Computed values

(1 1 0) cubic AgMgSn surface (space group F-43m), thickness t = 13.7 Å by r²SCAN => electronic density of states near the Fermi level (within about 0.2 eV) 0.477 states/eV per atom
tetragonal Ag$_4$Cu$_2$O$_8$Zn (space group I4/mmm) by PBEsol+DMFT => theoretical E$_g$ 0.45 eV
(11-20) trigonal CHfZr surface (space group P3m1), thickness t = 6.5 Å by HISS => theoretical E$_g$ 0.00 eV
In$_2$PdZr, (001)-oriented film, ~10 Å thick, indexed on the ordered crystal's axes, outermost In replaced by Ga by GGA-PBEsol => electronic density of states near the Fermi level (within about 0.2 eV) 0.689 states/eV per atom
orthorhombic GaNV$_3$ (space group Cmcm), v$_{\mathrm{N}}$[0], 30-atom supercell, elemental reference states by SOGGA (remark: doubtful: it includes the strain energy of another functional's geometry) => defect formation energy 3.90 eV
Sn3O4 (space group P21/c), sheet, 2 layers by HSE06+D3 => average nearest-neighbor distance 2.067 Å, vertical distance between the top and bottom atoms 13.45 Å, average interlayer spacing 8.169 Å
hexagonal ScS (scandium monosulphide) (space group P6$_3$/mmc) by GGA-PBEsol => atomic volume 17.1 Å^3/atom [expt.: ScS (Fm-3m): volume = 17.23 Å³/atom (diffraction)]
tetragonal ordered Al$_{0.5}$In$_{0.5}$N (space group P4/mmm) by LDA => bulk elastic modulus 220 GPa
CaCo2As2 (space group P4/nmm), (100) surface, 6.1 Å film by r²SCAN (remark: doubtful) => work function Φ 3.91 eV
CaNi5Al7 (space group Imm2), neutral Ca-on-Al antisite (next to 5 Al, 2 Ca and 5 Ni), 26-atom cell by GGA-PBEsol => electronic density of states near the Fermi level (within about 0.4 eV) 0.486 states/eV per atom
monoclinic PdSe$_3$Sn (space group C2/m), V$_{\mathrm{Pd}}$[0], supercell of 30 atoms by DD-r²SCANH => total spin moment per cell 2 μB, highest spin magnetic moment among all atomic sites 0.276 μB
cubic Laves phase lanthanum dialuminide, Cd$_{\mathrm{Al}}$, site fraction 1/32 by GGA-PBEsol => substitution energy E$_{sub}$ 0.27 eV